C8H18Cl2N6O4Pt (P-1): calculated and measured properties

Volume. Calculations give 9.16 Å³/atom with r2SCAN+rVV10. In the lab it is 9.93 Å³/atom (293 K, diffraction).